[HSE12] cubic SnTe: mean atomic volume = 31.9 Å³ per atom [experiment: volume = 31.45 Å³/atom (diffraction)]
[HSE06+D3(BJ)] C5H2BrI2N [P21/c, monoclinic]: calculated band-gap energy = 3.94 eV
[HSE06+D3] C2H12N12O4 [C2/c, monoclinic]: shortest O nearest-neighbour distance = 0.984 Å, maximum first-shell O–neighbour separation r_max = 1.001 Å
[r2SCAN] B2 NiMn [Pm-3m], +1% uniaxial strain along [001]: calculated band-gap energy = 0.00 eV [experiment: unstrained NiMn (L1_0, P4/mmm): band gap = 0 eV (a metal, no gap)]
[RPA@r2SCAN] ZrNH [P42/mmc]: relative energy E_rel (reference: F-43m ordering) = 278.9 meV/atom
[r2SCAN] Ag3AsO4 [R3c, rhombohedral]: mean atomic volume = 14.5 Å³ per atom [experiment: Ag3AsO4 (P-43n): volume = 14.31 Å³/atom (diffraction)]
[HSE06] Tl2Cu2TiSe4 [C2/m] (remark: doubtful): calculated smallest valence-to-conduction band gap at the same k-point = 0.388 eV
[HSE06+D3] C5H3BrN2O2 [P1, triclinic], under 4 GPa pressure: cell parameter a = 3.548 Å, lattice parameter b = 5.696 Å, length of lattice vector c = 6.780 Å, density ρ = 2.554 g cm⁻³, average nearest-neighbor distance = 1.234 Å